Computed values

| formula | symmetry | case | functional | remark | result | measured |
|---|---|---|---|---|---|---|
| SnSi$_{2}$Ge$_{3}$ | P3m1 | $\mathrm{Bi_{Sn}}$ center, site fraction 1/4 | PBE | doubtful | substitution energy 0.9 eV | - |
| PdPtSTe | R3m | $\mathrm{Sb_{S}}$ center, site fraction 1/7 | r2SCAN | doubtful: it includes the strain energy of another functional's geometry | substitution energy -0.2 eV | - |
| MnVCS | P3m1 | $\mathrm{N_{C}}$ center (next to 6 V), N doping level: 25% | PBEsol | - | average DOS within approximately ±0.4 eV of the Fermi level 0.698 states/eV per atom; DOS spin polarization near E$_{F}$ 4.04 %; total spin magnetic moment of the cell 7.736 μ_B; largest local spin magnetic moment μ$_{spin}$ 2.029 μ_B | - |
| Hf3ZrO8 | I-42m | - | r2SCAN | - | volume 11 Å3/atom | - |
| 211 MAX phase vanadium aluminum carbide | - | $\mathrm{Cl_{C}}$ center, Cl doping level: 12.5% | PBE | - | average DOS within approximately ±0.4 eV of the Fermi level 0.618 states/eV per atom | - |
| zinc-blende gallium(III) phosphide(110) surface | F$\bar{4}$3m | 5.8 Å thick layer | PBE0@PBE | - | E$_{vac}$ − E$_{VBM}$ 6.2 eV | ionisation energy = 5.95 eV ((110) face) |
| TiSnSe$_{4}$ (titanium tin selenide) | P2/m | - | PBE | - | DOS at the Fermi level 0.287 states/eV per atom | - |
| rhombohedral Bi2Te3 | R-3m | sheet, 2 layers | rev-vdW-DF2 | - | energy of cleavage 0.3 J/m^2 | - |
| Cd$_{2}$I$_{3}$Cl | R$\bar{3}$m | freestanding sheet, 3L | optB86b-vdW | - | E$_{vac}$ − E$_{VBM}$ 6.4 eV | - |
| AlIn | P4/mmm | - | PBEsol | - | volume 21 Å3/atom | - |
| orthorhombic calcium manganate(100) surface | - | 5.4 Å thick layer | LDA | not the ground state | largest local spin magnetic moment μ$_{spin}$ 2.804 μ_B | - |
| Cu3Al2 | - | (001) film, about 10 Å thick ({103} on the underlying tetragonal axes), with Co for the outermost Al | LDA | - | net magnetic moment μ 0.2 μB per atom | - |
| SnGeSi(010) surface | Cm | slab thickness 6.3 Å, H-passivated | PBE | - | E$_{vac}$ − E$_{CBM}$ 3.5 eV | - |
| MgSnBi2 | #160 | - | PBE | - | average DOS within approximately ±0.4 eV of the Fermi level 0.261 states/eV per atom | - |
| Sb$_{4}$SSe$_{3}$Te$_{2}$ | Cm | freestanding sheet, number of layers: 1 | LDA | - | harmonic average of the effective mass of holes over crystal directions 0.526 m0 | - |
| IrSi (iridium monosilicide) | P2$_{1}$3 | $\mathrm{Pd_{Ir}}$ center, site fraction 1/16 | PBEsol | doubtful | substitution energy 0.0 eV | - |
| SiC | I-4m2 | N substituting for C, under +1% of biaxial strain in the (001) plane, 1 in 16 | PBE | - | lattice parameter a 3.133 Å; cell length c 4.319 Å; mean dopant-site bond length (CN = 4) 1.931 Å; ΔV$_{atom}$/V$_{atom}$ -0.609 % | - |
| Pt-Au-Ag compound Pt$_{2}$AuAg | C2/m | (010)-oriented surface, 8.4 Å thick layer | LDA | doubtful: it includes the strain energy of another functional's geometry | surface energy γ 2.2 J/m^2 | - |
| Si$_{2}$GeSn | P3m1 | $\mathrm{C_{Ge}}$ center (next to 1 Si and 3 Sn), site fraction 1/8 | optB86b-vdW | doubtful: it includes the strain energy of another functional's geometry | substitution energy 1.4 eV | - |
| SnGeSi$_{4}$ | Imm2 | - | PW91 | - | calculated direct band gap 0.365 eV | - |
| MnP-type nickel monosilicide(100) surface | - | 10.3 Å thick layer | PBE | doubtful: it includes the strain energy of another functional's geometry | surface energy γ 2.1 J/m^2 | - |
| Gd-Th-Fe compound GdTh$_{2}$Fe$_{9}$ | R3m | - | r2SCAN | - | average DOS within approximately ±0.4 eV of the Fermi level 0.781 states/eV per atom; DOS spin polarization near E$_{F}$ -49.12 %; largest local spin magnetic moment μ$_{spin}$ 6.490 μ_B | - |
| IrTe$_{2}$ (iridium ditelluride) | P$\bar{3}$m1 | - | PBE+D3(BJ) | - | volume 24 Å3/atom | IrTe2 (C2): volume = 23.77 Å³/atom (100 K, diffraction) |
| tetragonal PTO | P4mm | neutral $\mathrm{Vac_{Ti}}$ center, 30-atom host supercell | PBEsol | - | average outward breathing displacement of the defect's nearest neighbours 0.301 Å; maximum atomic displacement in the host lattice 1.233 Å | - |